Cd2Mn3O8 (space group C2/m), pH: 14, window: potential | a Pourbaix diagram (r2SCAN, with tabulated energies of ions and oxides) | maximum Pourbaix decomposition energy at pH 14 from 0.6 to 1.5 V: 0.08 eV atom⁻¹ | worst-case fractional loss of atoms except O and H by dissolution or volatilisation at pH 14 for potentials from 0.6 to 1.5 V: 100 % | volume of O-bearing solid corrosion products normalised to the parent volume where the parent is least stable in the 0.6 to 1.5 V window at pH 14: 0.0 | minimum electrode potential for stability in water at pH 14: 0.85 V | highest potential for aqueous stability at pH 14: 1.38 V